Cd2Hg2ZnTe5 (R3m); Stillinger-Weber (force field); mean atomic volume 32.6 A^3/atom
NbNH (Pmn21); LDA; mean atomic volume 9.1 A^3/atom
Cd3SnS4 (Pm-3m); r²SCAN; mean atomic volume 21.2 A^3/atom
Gd2Pd3Ge2 (Pmma); PBE+U; mean atomic volume 20.4 A^3/atom
CaAl2TiO6 (R32); rigid-ion Morse (force field); mean atomic volume 10.0 A^3/atom
Zn4SnSiO8 (F-43m); PET-OMat-S (machine-learned potential); mean atomic volume 11.1 A^3/atom
HgGeN2 (P3m1); PBE; mean atomic volume 14.7 A^3/atom
molybdenum sulfide selenide (P-3m1), +0.8% biaxial strain in the (0001) plane; GFN1-xTB (tight binding) (remark: doubtful: it relaxed to a cell whose proportions differ from the given one's by over 8%); mean atomic volume 19.3 A^3/atom
Mg2LaNbO6 (C2/m); MACE-MPA-0 (machine-learned potential); mean atomic volume 13.9 A^3/atom
Co2RhNiP2 (P-62m), at 15 GPa; CHGNet 0.3.0 (machine-learned potential) (remark: doubtful: it relaxed to a cell whose proportions differ from the given one's by over 8%); mean atomic volume 10.9 A^3/atom
TlGaBi2 (P4/mmm); PBE; mean atomic volume 29.1 A^3/atom
MnNi2Ge2 (Cmcm), -3% biaxial strain in the (100) plane; LDA (remark: doubtful); mean atomic volume 12.3 A^3/atom
GeSiCSn (Cm), +0.75% biaxial strain in the (100) plane; PET-OMat-S (machine-learned potential); mean atomic volume 19.6 A^3/atom
Ca4AlBi (P4mm); PET-MAD-S 1.6 (machine-learned potential); mean atomic volume 33.1 A^3/atom
Na2CdHfO4 (I-4m2), at 3 GPa; PBEsol; mean atomic volume 12.0 A^3/atom
KLaSiS4 (P21/m), -0.5% uniaxial strain along [100]; PBEsol; mean atomic volume 25.0 A^3/atom
MgSiO3 (Pbcn); LDA; mean atomic volume 10.5 A^3/atom; vs measured: volume 10.76 Å³/atom (298 K, diffraction)
KTlCr2F6 (Fm-3m), +1% biaxial strain in the (001) plane; AM05; mean atomic volume 14.6 A^3/atom
1T-NiTe2 (P-3m1), +0.75% biaxial strain in the (10-10) plane; LDA; mean atomic volume 22.0 A^3/atom; vs measured: unstrained NiTe2 (P-3m1): volume 22.94 Å³/atom (diffraction)
Cs2Mn3N2Se (P6/mmm); PBE (remark: not the ground state; doubtful); mean atomic volume 32.8 A^3/atom
Ta2WPtSi4 (Pm), -1.5% uniaxial strain along [010]; PET-OMAD-S (machine-learned potential); mean atomic volume 14.8 A^3/atom
SiGe2N4 (P21/m), +1.5% biaxial strain in the (001) plane; PET-OMAD-S (machine-learned potential); mean atomic volume 11.9 A^3/atom
AuSbS2 (C2/m), at 2 GPa; PBE; mean atomic volume 21.1 A^3/atom
LaAl2B (P6222); PBE; mean atomic volume 18.8 A^3/atom